With r2SCAN, we obtain for Ba3ZrTi2O9 in Pmm2 a V/N of 14 Å³ per atom.
Calculations on PtPdNi2Si4 in Pm (+1.6% equibiaxial strain in (010)) with MACE-MPA-0 (machine-learned potential) yield a V/N of 14 Å³ per atom.
Calculations on ScAl3O6 in R3 with LDA yield a V/N of 9 Å³ per atom.
With rigid-ion Morse (force field), we obtain for ScAlO3 in R32 (+1% uniaxial strain along [0001]) a V/N of 10 Å³ per atom. Experimentally, unstrained ScAlO3 (Pnma) has a volume of 9.30 Å³/atom (diffraction).
With PET-OMat-S (machine-learned potential), we obtain for SrCd2Sb2 in P-3m1 (+2.25% equibiaxial strain in (10-10)) a V/N of 32 Å³ per atom. Experimentally, unstrained SrCd2Sb2 (P-3m1) has a volume of 30.04 Å³/atom (diffraction).
Calculations on yttrium orthotantalate (YTaO4) in P-4m2 with PBEsol yield a V/N of 11 Å³ per atom. As measured, YTaO4 (P2/c) has a volume of 12.21 Å³/atom (diffraction).
With PBEsol, we obtain for TaNbGa6 in P4/mmm (+1.5% equibiaxial strain in (001)) a V/N of 16 Å³ per atom.
Calculations on Ge2C in P-3m1 with GFN1-xTB (tight binding) yield a V/N of 18 Å³ per atom.
With PBE, we obtain for hexagonal cadmium(II) telluride in P63mc a V/N of 36 Å³ per atom. In experiments on CdTe (F-43m), the volume is 34.01 Å³/atom (diffraction).
Calculations on Ni2InAl3 in Fmm2 with MACE-MPA-0 (machine-learned potential) yield a V/N of 15 Å³ per atom.
Calculations on AgNaCl2 in R-3m with PBEsol yield a V/N of 21 Å³ per atom.
Calculations on InGa5P5As in P3m1 with GFN1-xTB (tight binding) yield a V/N of 23 Å³ per atom.